formula; symmetry; case; theory; remark; result; experiment
cubic Al7 Ti1; #225; neutral missing aluminum atom (next to 12 Al), 32 atoms per supercell; PBEsol+DMFT; -; "largest long-lived d-shell local moment in the paramagnetic state 0.227 μ_B; largest unscreened (instantaneous) d-shell local moment 1.704 μ_B"; -
FeCo2Al8; Immm; neutral Al vacancy (11-fold site), 33-atom cell; MVS; not the ground state; "N(E) within ~0.4 eV of EF 0.296 states/eV per atom; degree of spin polarisation around EF -6.61 %; net spin magnetisation per cell 4.689 μ_B; largest local magnetic moment (spin contribution) 2.460 μ_B"; -
orthorhombic N1 Zn1 Zr3; #63; neutral missing zirconium atom (14-fold site), 30 atoms per supercell; r2SCAN; -; N(E) within ~0.4 eV of EF 0.656 states/eV per atom; -
trigonal cadmium monoxide; #156; -; HISS; -; "calculated maximum gap around the Fermi energy 1.826 eV; calculated energy separation between the highest filled and lowest empty states 1.826 eV"; CdO (Fm-3m): band gap 0.84 eV (100 K, thermoreflectance)
tetragonal ordered W2.5Mo0.5Al; #115; germanium at the aluminum position, on 1 of 8 sublattice sites; r²SCAN+SOC; -; N(E) within ~0.4 eV of EF 0.406 states/eV per atom; -
monoclinic As1 Au1 Sn1; #5; (100) surface plane, 16.7 Å slab; optB88-vdW; -; work function 5.0 eV; -
tetragonal Ag1 Au1 Zr2; #139; (100) surface plane, 8.5 Å slab; PBEsol; -; work function 3.8 eV; -
tetragonal Cu1 Ti1 Zr2; #123; -; r2SCAN; -; formation energy -0.1 eV/atom; -
orthorhombic Ca3 Zn4; #71; (010) surface plane, 8.8 Å slab; r²SCAN+rVV10; -; work function 3.2 eV; -
LaNiRuGe2; I-4m2; (100) surface, 8.1 Å film; HISS; doubtful: the cells may differ in a second way, such as a distortion that only some of them made, so their differences needn't come from the stated change; work function 4.1 eV; -
V5P3; P63/mcm; -; OFR2; -; N(E) within ~0.4 eV of EF 0.865 states/eV per atom; -
Sr2Pd3InSn4; P-4m2; neutral In interstitial, 30-atom cell, from the pure elements; r²SCAN+D3(BJ); -; E_form 0.8 eV; -
trigonal Al2 Ge2 O8 Sr1; #147; gallium at the germanium position, 12.5% Ga-doped; GW (G0W0@r²SCAN); -; calculated energy separation between the highest filled and lowest empty states 3.456 eV; -
tetragonal Hf5 N4; #87; (100) surface plane, 7.1 Å slab; r2SCAN; -; N(E) within ~0.2 eV of EF 0.491 states/eV per atom; -
tetragonal Hf1 In1 Pt1 Rh1; #119; (100) surface plane, 8.4 Å slab; r²SCAN+SOC; -; work function 4.3 eV; -
trigonal Al2 As3 In4 P3; #156; lead at the aluminum position (site 1 of 2), on 1 of 8 sublattice sites; MGGAC; doubtful: the moment doesn't fit the electron count, so bands are partly filled on this k-mesh; "net spin magnetisation per cell 0.711 μ_B; largest local magnetic moment (spin contribution) 0.082 μ_B"; -
Zr2AgS4; Fd-3m; N substituting for S, 1 in 32; r2SCAN; -; N(E) within ~0.4 eV of EF 0.372 states/eV per atom; -
hexagonal Al3 Ir1 Ni2 Y3; #189; -; BLYP; -; calculated bandgap 0.0 eV; -
tetragonal Ba1 In2 Pd1 Pt1; #129; (100) surface plane, 7.1 Å slab; r2SCAN; doubtful: the cells may differ in a second way, such as a distortion that only some of them made, so their differences needn't come from the stated change; N(E) within ~0.2 eV of EF 0.420 states/eV per atom; -
cubic Ge1 O8 Zr3; #215; -; LDA; doubtful: it includes the strain energy of another functional's geometry; formation energy -3.6 eV/atom; -
SrMg2Au4Al; R-3m; (10-10) surface, 5.2 Å film; r2SCAN; -; N(E) within ~0.2 eV of EF 0.400 states/eV per atom; -
trigonal Ga2 Sr1 Y1 Zn2; #164; -; PBEsol; -; "elastic tensor component C33 75.24 GPa; elastic tensor component C44 32.65 GPa; ν_VRH 0.207; polycrystalline longitudinal elastic wave velocity vl 4.440 km s⁻¹; polycrystalline transverse sound velocity 2.699 km s⁻¹; θD from the mean sound velocity 318.4 K"; -
tetragonal Co2 La1 P1 Si1; #107; (100) surface plane, 7.9 Å slab; MACE-MPA-0 (machine-learned potential); -; E_surf 1.4 J/m²; -
trigonal Al1 B2 P3; #156; neutral missing aluminum atom (site 1 of 2), relative to the pure elements, supercell of 36 atoms; r2SCAN; -; E_form 1.5 eV; -
orthorhombic Au2 Ga1 Sn2; #36; -; r²SCAN+rVV10; -; N(E) within ~0.2 eV of EF 0.243 states/eV per atom; -
monoclinic ordered InP0.5As0.5; #8; iron at the indium position (site 1 of 8), on 1 of 16 sublattice sites; HSE12s; -; "calculated energy separation between the highest filled and lowest empty states 0.000 eV; net spin magnetisation per cell 3 μ_B; largest local magnetic moment (spin contribution) 3.500 μ_B"; -
monoclinic In3 S2 Se2; #12; (110) surface plane, 11.1 Å slab; PBEsol; -; work function 5.0 eV; -
tetragonal Au1 Br6 Cs2 Cu1; #139; (100) surface plane, 11.3 Å slab; HSE06; -; "mean nearest-neighbour distance 2.674 angstrom; slab thickness between the outermost nuclei 11.30 angstrom; shortest interatomic distance 2.261 angstrom"; -
orthorhombic Co1 Ge2 Ni3 Si2; #38; -; r2SCAN; -; "lattice constant a 3.190 angstrom; lattice constant b 6.376 angstrom; cell parameter along the c axis 9.458 angstrom"; -
Hf3ZrC4; Pm-3m; neutral Zr vacancy, 32-atom cell, from the pure elements; PBEsol; doubtful: the cell's symmetry or starting geometry may have kept it from a lower structure; E_form 9.3 eV; -
orthorhombic K1 Mg1 Si1 Te4 Tl1; #23; -; vdW-DF-C09; -; "calculated maximum gap around the Fermi energy 1.650 eV; calculated energy separation between the highest filled and lowest empty states 1.650 eV"; -
Sr2CaAg3; P-3m1; (10-10) surface, 4.6 Å film; LDA; -; work function 2.0 eV; -